Computed values

zinc-blende cadmium monoxide, +1.5% biaxial strain in the (001) plane by WC => strain energy per atom 0.669 meV per atom, half-trace of the in-plane stress tensor (compression negative) 0.455 GPa
manganese gallium nitride (Mn3GaN) (Pm-3m), no spin by DFT (PBE) => lattice parameter a 3.759 Å, mass per unit volume 7.772 g cm⁻³, average nearest-neighbor distance ⟨d_NN⟩ 2.035 Å; vs experiment: Mn3GaN (cubic antiperovskite, Pm-3m): a = 3.922 Å (powder, 198 K, high-energy X-ray PDF refinement)
Cu (Fm-3m) by CHGNet 0.3.0 (machine-learned potential) => volume per atom 11.8 Å^3/atom; vs experiment: volume 11.60 Å³/atom (diffraction)
GeSi2O6 (C222), +2% biaxial strain in the (100) plane by DFT (PBEsol) => lattice parameter a 5.043 Å, length of lattice vector b 9.229 Å, unit-cell parameter c 5.782 Å, mass per unit volume 2.774 g cm⁻³, average nearest-neighbor distance ⟨d_NN⟩ 1.636 Å, shortest O nearest-neighbour distance 1.618 Å